Computed values

EAM (force field) run on tetragonal Fe-Co-Ni compound Fe2CoNi(110) slab in P4/mmm, 4.0 Å film (remark: doubtful: the cells may differ in a second way, such as a distortion that only some of them made, so their differences needn't come from the stated change) finished: surface energy = 1.7 J/m2
PBE run on rhombohedral ordered Ge0.5Si0.5C in R3m finished: lattice constant a = 3.183 Å, lattice constant c = 15.60 Å
r²SCAN+D3(BJ) run on monoclinic hafnium vanadium sulfide (HfVS4) in C2/m, 2D sheet, 2 layers finished: net magnetic moment = 0.2 μB/atom
PBEsol run on Co in Fm-3m, (001) surface, 8.8 Å film finished: density of states within about 0.2 eV of the Fermi level = 1.177 states/eV per atom, spin polarisation near the Fermi level = -75.47 %, largest spin moment on one atom = 1.823 μB
PBE run on tetragonal Pt-Cu-Al compound PtCuAl4(101) slab in P4/mmm, 13.4 Å film (remark: doubtful: it includes the strain energy of another functional's geometry) finished: surface energy = 1.2 J/m2
PBE run on trigonal TiNb2CN2 in P-3m1, neutral N-on-C antisite, 24-atom cell finished: density of states within about 0.4 eV of the Fermi level = 0.429 states/eV per atom
PBE run on Ga2AlP2As in Cm, (010) surface, 3.9 Å film finished: ionization energy = 5.6 eV
r²SCAN+rVV10 run on α-AgF2 finished: density of states within about 0.4 eV of the Fermi level = 0.506 states/eV per atom
PET-OMAD-S (machine-learned potential) run on Ti2NbN3 in I4/mmm, (001) surface, 19.4 Å film finished: surface energy = 1.3 J/m2
r²SCAN run on tetragonal Au-Tl compound AuTl2 in I4/mcm finished: density of states within about 0.4 eV of the Fermi level = 0.411 states/eV per atom
LDA run on orthorhombic ordered In0.75Ga0.25P in Amm2, under -0.75% of biaxial strain in the (001) plane finished: theoretical widest gap near the Fermi level = 0.395 eV, theoretical gap between filled and empty levels = 0.395 eV; vs expt.: In0.75Ga0.25P (P63mc): band gap = 1.6 eV (nanostructure, 10 K, photoluminescence assigned to band-to-band emission)
PBE run on tetragonal Ni-Ag-In compound NiAgIn4(100) slab in I422, 6.8 Å film finished: work function = 4.1 eV
PBE run on GaAlAsSb in P3m1, (11-20) surface, 6.3 Å film finished: surface energy = 0.5 J/m2
LDA run on thortveitite-type In2Si2O7(110) slab, 5.2 Å film finished: electron affinity = 5.6 eV
PBEsol run on NiMoP2 in P63/mmc finished: lattice constant a = 3.313 Å, lattice constant c = 11.05 Å
GLLB-SC run on monoclinic yttrium scandium indium nitride (Y3Sc2InN6) in Pm finished: theoretical widest gap near the Fermi level = 2.120 eV, theoretical gap between filled and empty levels = 2.120 eV